DFT results

Compound; Space group; Case; Functional; Remark; Result; observed
HfZr2Ti2N5; C2/m; +1% biaxial strain in the (001) plane; DFT-PBE; -; "longest distance from N to its first shell of neighbours 2.298 Å; strain normal to the (001) plane -0.627 %"; -
Hf3Nb2WN6; Cmmm; -; DFT-PBEsol; -; "density 12.63 g/cm³; mean distance to the nearest neighbour 2.201 Å; lattice constant a 4.414 Å; lattice constant b 13.26 Å; lattice constant c 4.441 Å; mean distance from the Hf site to its 6 nearest neighbours 2.213 Å"; -
In2GaP3; P3m1; -; revTPSS; -; volume 24.0 Å³ per atom; -
SnSe2; Ibam; -; rev-vdW-DF2; -; theoretical band gap 0.83 eV; SnSe2 (P-3m1): band gap = 1.05 eV (approximate value)
HfTiO4; P63; -; DFT-HSE06; -; theoretical band gap 5.77 eV; HfTiO4 (orthorhombic, Pbcn): optical gap = 3.42 eV (film, as deposited, indirect allowed transition, XPS Hf:Ti 0.48:0.52, optical absorption)
CaPbSn2O6; Pmm2; under 2.5 GPa pressure; DFT-PBE; doubtful; hole mass (harmonic mean over directions) 1.931 m_e; -
Mg5Zn2O7; Immm; -; DFT-PBEsol; -; energy of formation -2.42 eV per atom; -
BAl2NP2; P3m1; -; vdW-DF-C09; -; energy of formation -0.61 eV per atom; -
Ti2Nb3CrN6; P3m1; -; DFT-PBEsol; -; "lattice constant a 3.019 Å; lattice constant c 14.81 Å; density 7.250 g/cm³; mean distance to the nearest neighbour 2.118 Å"; -
Cs2HfI6; Fm-3m; -; SevenNet-0+D3(BJ) (machine-learned potential); -; volume 43.1 Å³ per atom; volume = 43.46 Å³/atom (diffraction)
SnSi7; P-43m; -1% biaxial strain in the (001) plane; DFT-PBE; -; "energy relative to the unstrained cell 2.097 meV/atom; mean in-plane stress, positive in tension -1.499 GPa"; -
Mg4As2Te; P4/mmm; -; DFT-PBEsol; -; volume 24.7 Å³ per atom; -